Computed values

FeIr₂Rh (#119) by DFT-PBEsol => frequency of the lowest Γ-point optical mode (negative values denote imaginary frequencies) 137.7 1/cm
AuNb (#123) by DFT (r2SCAN) => mean atomic volume 17 Å3/atom
CdCs₄MgSi₂ (#12) by DFT (r2SCAN) => theoretical E_gap 0.5 eV
As₂La₂MnS₂Zn (#115), (100) in-plane biaxial strain of +1% by AM05 => largest on-site spin moment 3.939 μ_B
ordered Si₀.₅Ge₀.₅O₂ (#82), under +3.6% shear between [100] and [001] by GLLB-SC => effective mass of electrons 0.61 m_0
AlCa₂NbO₆ (#225) by BEEF-vdW => formation energy -3.0 eV/atom
Ca2NiSi3 (P-62m) by DFT (r2SCAN) => mean atomic volume 20 Å3/atom
Al3P2As (C2/m), Immm order by rVV10 => DOS near EF (about ±0.4 eV) 0.335 states/eV per atom
TaMnPd6 (P4/mmm) by PBEsol+SOC => net spin moment 0.6 Bohr magnetons per atom
Pb₂Ru (#123) by MACE-MPA-0 (machine-learned potential) (remark: without LO-TO splitting) => highest phonon wavenumber at q = 0 (without LO–TO splitting) 126 1/cm
Ag₂SbY (#194) by hybrid DFT (HSE06) (remark: doubtful: it includes the strain energy of another functional's geometry) => formation energy -0.5 eV/atom
FePt₂ (#141), non-spin-polarized by rMS-RPBEl => DOS near EF (about ±0.4 eV) 1.663 states/eV per atom
CuPt-ordered InAs₀.₅Sb₀.₅, at p = 6 GPa by r2SCAN+D3(BJ) => DOS near EF (about ±0.2 eV) 0.013 states/eV per atom
CoSi₂Ti₅ (#115) by DFT-PBEsol => mean atomic volume 14 Å3/atom
InN₃ScY (#44) by LDA (VWN) (remark: doubtful) => harmonic mean of the directional hole effective masses 0.616 m_0
kesterite CdCu₂Se₄Sn (#82) by PET-MAD-S 1.6 (machine-learned potential) => mean atomic volume 25 Å3/atom; vs measured: CdCu2Se4Sn (I-42m): volume 24.26 Å³/atom (diffraction)